## Cd2OS (P4/mmm), (110) biaxial strain, ε = -1%
PET-OMat-S (machine-learned potential) results
volume: 17.3 Å³ per atom

## Al3BN4 (P-43m), (001) biaxial strain, ε = +3.6%
r2SCAN results
volume: 9.6 Å³ per atom

## SSeSn2 (Pmn21)
rVV10 results
volume: 27.5 Å³ per atom

## AlCu2InO4 (C2/m)
PBEsol results
volume: 11.8 Å³ per atom

## Al2GaP3 (P3m1), (11-20) biaxial strain, ε = -0.5%
PBEsol results
volume: 20.2 Å³ per atom

## Cd3HgSe2Te2 (Pmm2), (001) biaxial strain, ε = -2%
Stillinger-Weber (force field) results
volume: 30.1 Å³ per atom

## GeSe8Si2Sn (Imm2)
SevenNet-l3i5 (machine-learned potential) results
volume: 24.2 Å³ per atom

## NbO4Y (P21/c), (001) biaxial strain, ε = +1.2%
PBEsol results
volume: 13.1 Å³ per atom
measured: unstrained NbO4Y (C2/c): volume = 12.36 Å³/atom (diffraction)

## Hg2S2SeTeZn2 (Pm), (001) biaxial strain, ε = -0.5%
PET-OMat-S (machine-learned potential) results
volume: 26.5 Å³ per atom

## CsF4LiZn (P4/mmm), at p = 6 GPa
PBE results
volume: 15.0 Å³ per atom

## NZr (P63/mmc)
PBE results
volume: 12.6 Å³ per atom
measured: NZr (Fm-3m): volume = 11.99 Å³/atom (diffraction)

## ClINa2 (R-3m)
RPBE results
volume: 31.1 Å³ per atom